First-principles data

| Crystal | Space group | Theory | Result | lab value |
|---|---|---|---|---|
| KAgSe | Pnma | r2SCAN+rVV10 | enthalpy of formation -0.79 eV atom⁻¹ | - |
| triclinic barium magnesium tin sulfide (BaMgSn2S6) | #1 | r2SCAN+rVV10 | atomic volume 26.0 Å3/atom | - |
| monoclinic silver nickel fluoride (Ag3NiF6) | #14 | r2SCAN+U | decomposition energy (negative if stable) 11 meV per atom | - |
| orthorhombic calcium rhodium arsenide (CaRhAs) | #62 | HSE06 | calculated energy gap 0.00 eV | - |
| orthorhombic U3B2N3 | #65 | r²SCAN | enthalpy of formation -1.27 eV atom⁻¹ | - |
| AgF4 | R-3m | GGA-PBE | maximum local magnetic moment 0.08 μB; magnetisation μ0M 0.03 T; magnitude of the spin polarisation of the Fermi-level density of states 71 %; E(lowest non-FM order) − E(FM) 3 meV per magnetic atom | - |
| trigonal bismuth magnesium aluminum selenide (BiMg2AlSe5) | #156 | DD-RSH-CAM with spin-orbit coupling | calculated excess of the smallest direct bandgap over the fundamental bandgap at the DD-RSH-CAM level 0.15 eV | - |
| hexagonal Si2O13S3 | #176 | r²SCAN | density ρ 2.13 g/cm3; energy of cohesion 4.80 eV atom⁻¹ | - |
| monoclinic Sr-In compound SrIn4 | #12 | r²SCAN | smallest unscreened plasma frequency for any polarisation direction 2.36 eV; plasma frequency maximized over polarization directions 4.05 eV; Fermi velocity (RMS average) 8.23 10⁵ m/s; ρλ product 44.8 10⁻¹⁶ Ω m²; ρλ along the best axis 29.1 10⁻¹⁶ Ω m²; worst-axis ρλ product 67.8 10⁻¹⁶ Ω m² | - |
| rhombohedral Be3ONF | #160 | r2SCAN+rVV10 | atomic volume 7.2 Å3/atom | - |
| orthorhombic potassium nickel phosphide (K2NiP2) | #63 | GGA-PBE | enthalpy of formation -0.28 eV atom⁻¹ | - |
| pyrochlore TaKO3 | - | GGA-PBE | atomic volume 15.2 Å3/atom | TaKO3 (Pm-3m): volume 12.69 Å³/atom (298 K, diffraction) |
| rhombohedral thallium chromium oxide (TlCrO2) | #166 | r2SCAN+U | density ρ 9.15 g/cm3; decomposition energy (negative if stable) 113 meV per atom; N(EF) 0.24 per eV per atom | - |
| Tc2AlSi | P4mm | r²SCAN | atomic volume 13.5 Å3/atom | - |
| rhombohedral indium aluminum sulfide (InAlS3) | #161 | r²SCAN | calculated energy gap 2.20 eV | - |
| trigonal lithium palladium iridium fluoride (LiPdIrF6) | #163 | r²SCAN | calculated minimum direct band gap 1.20 eV | - |
| monoclinic sodium iron oxide (NaFe2O3) | #12 | r2SCAN+U | atomic volume 10.6 Å3/atom | NaFe2O3 (P-3m1): volume 10.42 Å³/atom (diffraction) |
| hexagonal AlSrPO | #186 | r²SCAN | atomic volume 19.4 Å3/atom | - |
| rhombohedral sodium niobium nitride (NaNbN2) | #166 | r2SCAN+rVV10 | density ρ 5.06 g/cm3; energy of cohesion 5.41 eV atom⁻¹ | - |
| Li2PbTiO4 | I-42m | r²SCAN | net magnetization 0.00 μ_B/atom | - |
| orthorhombic sodium vanadium fluoride (NaV2F5) | #44 | HSE06 | Eg^HSE06 3.13 eV | - |
| monoclinic calcium aluminum molybdenum oxide (Ca2AlMoO6) | #14 | r2SCAN+U | maximum local magnetic moment 0.53 μB; magnetisation μ0M 0.11 T; E(lowest non-FM order) − E(FM) 4 meV per magnetic atom | - |
| K3Mg2PbBi3 | P2/c | HSE06 | calculated minimum direct band gap 0.69 eV | - |
| tetragonal Ni6GeS2 | #107 | r²SCAN | density ρ 7.36 g/cm3; decomposition energy (negative if stable) 42 meV per atom; energy of cohesion 4.50 eV atom⁻¹; N(EF) 0.52 per eV per atom | - |
| Ni8O9 | P-31m | r2SCAN+U | atomic volume 9.4 Å3/atom | - |
| Lu(CN2)F | Pmmm | an optimally tuned hybrid (PBE-based) | tuned short-range exact-exchange mixing parameter 33.2 %; spread of the Wannier function used for tuning 1.26 Å² | - |
| tetragonal sodium beryllium phosphide (NaBeP) | #129 | r2SCANh | calculated minimum direct band gap 2.47 eV; density ρ 2.22 g/cm3 | - |
| tetragonal Ru2Sr3O7 | - | r²SCAN | enthalpy of formation -2.23 eV atom⁻¹ | - |
| monoclinic sodium iron chromium oxide (NaFeCrO4) | #7 | r2SCAN+U | net magnetization 0.00 μ_B/atom | - |
| orthorhombic Er-Mo-Ga-Al compound ErMo2GaAl3 | #42 | r²SCAN | density ρ 7.17 g/cm3; decomposition energy (negative if stable) 32 meV per atom; N(EF) 0.41 per eV per atom | - |
| MgMn2PdO6 | Cmmm | r2SCAN+U | density ρ 5.49 g/cm3; N(EF) 0.037 per eV per atom | - |
| hexagonal strontium mercury fluoride (SrHg2F6) | #189 | HSE06 | calculated minimum direct band gap 3.71 eV | - |